Calculated properties

According to MACE-MPA-0 (machine-learned potential), Au3Cu in P63/mmc has an E_form of -0.01 eV/atom. Experiment gives Au3Cu (phase not stated) a formation enthalpy of -16.1 kJ/mol, or -0.0417 eV/atom (298 K).
At the revTPSS level, YVO4 in I41/amd (remark: doubtful: it includes the strain energy of another functional's geometry) shows an E_form of -2.96 eV/atom.
According to LAK, ScCuOS in P4/nmm has a computed minimum direct energy gap of 2.090 eV.
At the SCAN level, Zr2Rh2BiSb in #115 (remark: doubtful: it includes the strain energy of another functional's geometry) shows a formation energy referenced to the F-43m phases of ZrRhSb and ZrRhBi of 1.738 meV per atom.
At the GGA-PBEsol level, BaCuAs in #187 (in the unit cell of BaPdAs) shows a computed band gap of 0.00 eV.
According to MGGAC, Rb2PdH6 in Fm-3m has a CBM effective mass of 0.72 m_0.
According to GGA-PBEsol, Zr6Ta3IrRh2 in #65 has a DOS within ~0.4 eV of E_F of 0.892 states/eV per atom, an ω_max(Γ) of the simulation cell of 214.8 1/cm and a formation energy referenced to the P4/mmm phases of Zr2TaRh and Zr2TaIr of -4.229 meV per atom.
According to GGA-PBEsol, MgPb4S5 in R-3m has a mean atomic volume of 24.0 Å³/atom.
According to LDA, ordered Ta0.5Nb0.5F4 in #65 has an E_form of -3.23 eV/atom.
At the r2SCAN+D3(BJ) level, Ba3Sc4O9 in #148 (remark: doubtful: the cell's symmetry or starting geometry may have kept it from a lower structure) shows a harmonic mean of the directional hole effective masses of 1.249 m_0.
At the BLYP+D3 level, CaO (-1% (110) biaxial strain) shows a mean atomic volume of 13.6 Å³/atom. Measurements on unstrained CaO (Fm-3m) find a volume of 13.94 Å³/atom (298 K, diffraction).
According to GGA-PBEsol, SnGeSTe in #6 (+0.5% (100) biaxial strain) has a mean atomic volume of 27.2 Å³/atom.
At the optB88-vdW level, LaOs2Al2B in P4/mmm shows an E_form of -0.52 eV/atom.
According to GGA-PBEsol, Ti2RhPtIn2 in #187 has a bulk modulus of 160 GPa.
At the r²SCAN level, SrZn2In in #216 shows a mean atomic volume of 23.0 Å³/atom.
At the PET-OMat-S (machine-learned potential) level, CuPN2 in #122 (ε_[001] = +1.6%, uniaxial) shows a mean atomic volume of 9.8 Å³/atom.